## O3-NiO2
LDA+U results
computed bandgap: 1.39 eV

## ordered Mg0.5Zn0.5Cl2 (P-4m2, tetragonal)
r²SCAN+D3(BJ) results
lattice constant a: 3.758 Å
c-axis lattice parameter: 10.42 Å
D_calc: 2.611 g/cc
mean nearest-neighbour distance: 2.307 Å
d_min(Zn–first shell): 2.284 Å
d_max from Zn to its first coordination shell: 2.284 Å

## PtPd2NiSi2 (P-4m2, tetragonal), -0.75% (100) biaxial strain
DFT (PBEsol) results
c-axis lattice parameter: 5.463 Å
D_calc: 10.03 g/cc
mean nearest-neighbour distance: 2.393 Å
d_min(Pd–first shell): 2.372 Å
d_max from Pd to its first coordination shell: 2.814 Å
strain component in the direction normal to (100): 0.855 %

## stishovite (SiO2) (P42/mnm, tetragonal), +2.4% [100]/[001] shear strain
DFT (LDA) results
E_strained − E_unstrained: 3.499 meV per atom
shear stress τ: 6.041 GPa

## TaAg3 (Pm-3m, cubic), in the TaIr3 lattice
PET-MAD-S 1.6 (machine-learned potential) results
bulk modulus B0: 283 GPa

## ZrCl4 (P2/c), -2.4% uniaxial strain along [100]
PET-MAD-S 1.6+D3(BJ) (machine-learned potential) results
cell volume per atom: 27.2 Å³ per atom
lab value: unstrained ZrCl4 (P2/c): volume 27.82 Å³/atom (diffraction)

## NiCuMg (P3m1, trigonal)
SevenNet-0 (machine-learned potential) results
bulk modulus B0: 106 GPa

## GeSi2 (Imm2, orthorhombic)
DFT (r2SCAN) results
lowest optical phonon frequency at Γ (imaginary shown as negative): 113.6 cm^-1

## ScLuTa2O8 (P2), -1.5% uniaxial strain along [001]
DFT (PBE) results
electron effective mass m*: 1.82 m₀

## BaCuV2F11 (I4/m, tetragonal)
PBE+U results
net magnetic moment μ: 0.13 μB/atom

## HgAlO2 (R-3m, rhombohedral), at a pressure of 4 GPa
DFT (PBEsol) results
lattice constant a: 2.860 Å
c-axis lattice parameter: 19.05 Å
D_calc: 9.584 g/cc
mean nearest-neighbour distance: 2.124 Å
d_min(Al–first shell): 1.913 Å
d_max from Al to its first coordination shell: 1.913 Å

## Cs4PCl (P-6m2, hexagonal)
PET-MAD-S 1.6 (machine-learned potential) results
ΔEf: -0.90 eV atom⁻¹